We ran r2SCAN, from the optical spectrum on PtAlSi [Pnma] and found that its plasma energy of the free electrons is 5.86 eV. We ran DFT-r2SCAN on BeNH [Pmn21] and found that its density is 1.55 g/cm³ and its cohesive energy is 4.45 eV/atom. We ran r2SCAN+rVV10, for the best-conducting or the mean polarisation on Ti3Te (titanium telluride) [Pm-3n] and found that its energy of the lowest plasmon for the best-conducting or the mean polarisation is 19.33 eV. We ran DFT-r2SCAN on CsScHf2O6 (cesium scandium hafnium oxide) [Imm2] and found that its density is 6.21 g/cm³ and its cohesive energy is 6.92 eV/atom. When LiNi2CrO4 (lithium nickel chromium oxide) [Fmmm] is calculated with r2SCAN+U, the density is 5.60 g/cm³ and the energy above competing phases is 15 meV/atom. When AlB2-type CrB2 is calculated with DFT-r2SCAN, the density is 5.21 g/cm³, the energy above competing phases is -12 meV/atom, the cohesive energy is 5.64 eV/atom and the states at Fermi level is 0.37 per eV per atom. When it is measured, the density is 5.22 g/cm³ (pycnometry). We ran DFT-PBEsol on Ac2MgO4 (actinium magnesium oxide) [Cmce] and found that its density is 8.90 g/cm³. When Be2Br3F [P-31m] is calculated with DFT-PBEsol, the volume is 24.1 Å³/atom. We ran r2SCAN+rVV10 on Na2Cd2TeO6 [C2/m] and found that its formation energy is -1.52 eV/atom. When Ba2NBr [P-3m1] is calculated with DD-r2SCANH with spin-orbit coupling, the excess of the least direct gap over the band gap by DD-r2SCANH is 0.00 eV. We ran r2SCAN, for one domain at 0 K on BeTiO3 (beryllium titanium oxide) [Amm2] and found that its size of the longitudinal piezoelectric coefficient d along c is 0.7 pC/N. We ran r2SCAN+rVV10 on Li3LuF6 (lithium lutetium fluoride) [R3] and found that its volume is 10.5 Å³/atom. When CuAsTe2 [P3m1] is calculated with DFT-HSE06, the theoretical least direct gap is 1.01 eV, the density is 6.35 g/cm³ and the energy above competing phases is 61 meV/atom. We ran DFT-r2SCAN on K2Hg3Sb (potassium mercury antimonide) [P-6m2] and found that its formation energy is -0.33 eV/atom. When K3Au3Sb2 (potassium gold antimonide) [R-3m] is calculated with r2SCAN+rVV10, the net magnetic moment is 0.00 μB/atom. We ran r2SCAN, for one domain at 0 K on K2PbO3 (potassium lead oxide) [Cmc21] and found that its size of the longitudinal piezoelectric coefficient d along c is 5.3 pC/N. When Rb3NaPb4O6 (rubidium sodium lead oxide) [R3] (compare: mixture) is calculated with DFT (LDA), the volume in LDA is 20.67 Å³ per atom and the formation energy in LDA is -1.406 eV per atom. When Mg2VN3 [Cc] is calculated with DFT-r2SCAN, the theoretical band gap is 1.78 eV. We ran DFT-r2SCAN on cubic TbH3 (remark: 4f moments left out) and found that its net magnetic moment is 0.00 μB/atom. We ran DFT-r2SCAN on AgBr (silver bromide) [Cmmm] and found that its static dielectric constant is 24.1. Measurements on AgBr (Fm-3m) find a static permittivity of 12.5 (295 K). When SrBrCl [P4/nmm] (NM calculation) is calculated with r2SCAN+rVV10, the density is 3.68 g/cm³ and the cohesive energy is 4.23 eV/atom. We ran r2SCAN, harmonic on Li4Ti11B6O12 [P21/m] and found that its lowest optical phonon at Γ (negative if imaginary) by r2SCAN is -41 cm⁻¹, its highest phonon at Γ without the LO shift by r2SCAN is 1019 cm⁻¹, its lowest phonon among the waves that double the cell (negative if imaginary) by r2SCAN is -152 cm⁻¹, its most imaginary phonon (negative, or 0 if there is none) by r2SCAN is -152 cm⁻¹ and its top of the phonon spectrum by r2SCAN is 1019 cm⁻¹. We ran PET-OMAD, anharmonic (SCPH) (on a structure that the potential relaxed and DFT didn't) on rock-salt PdH (temperature: 300) and found that its lowest static frequency in the superlattice at 300 K by SCPH in a learned potential is 42 cm⁻¹, its static frequency of the softest mode that doubles the cell at 300 K by SCPH in a learned potential is 86 cm⁻¹, its anharmonicity σ at 300 K by SCPH in a learned potential is 0.63, its vibrational free energy at 300 K by SCPH in a learned potential is 25.6 meV per atom and its temperature from which it is stable by SCPH in a learned potential is 0.0 K. We ran DFT-r2SCAN on RuSb3 (ruthenium antimonide) [Im-3] and found that its density is 7.64 g/cm³, its energy above competing phases is 69 meV/atom, its cohesive energy is 3.63 eV/atom and its states at Fermi level is 1.05 per eV per atom.